Calculated properties

Calculations on trigonal VMoSeTe3 in P3m1, No. 156 with HSEsol yield a largest atomic spin magnetic moment of 1.369 Bohr magnetons.
With PBE+U, we obtain for tetragonal HgGd2CaO5 in I4/mcm, No. 140 a largest atomic spin magnetic moment of 6.840 Bohr magnetons.
Calculations on tetragonal MnBaSb2 in I4/mmm, No. 139 with LDA yield a largest atomic spin magnetic moment of 3.815 Bohr magnetons. As measured, it has an ordered moment of 3.95 μB (for Mn, at 4 K, by neutron diffraction, on a single crystal).
With PBE, we obtain for cubic Pd13Mn4La6 in Im-3m, No. 229 a largest atomic spin magnetic moment of 3.950 Bohr magnetons.
Calculations on weberite-type NbGd3O7 in C222_1, No. 20 with PBE+U yield a largest atomic spin magnetic moment of 6.840 Bohr magnetons.
Calculations on trilayer nickelate Ni3La4O8 ((001) biaxial strain, ε = +2%) with revPBE yield a largest atomic spin magnetic moment of 0.650 Bohr magnetons.
With PBE, we obtain for cubic Ga2NiTa3B in Fd-3m, No. 227 a largest atomic spin magnetic moment of 0.000 Bohr magnetons.
With mBJ, we obtain for tetragonal HgMnPb2O4 in P4/mmm, No. 123 (pressure: 5 GPa) a largest atomic spin magnetic moment of 2.498 Bohr magnetons.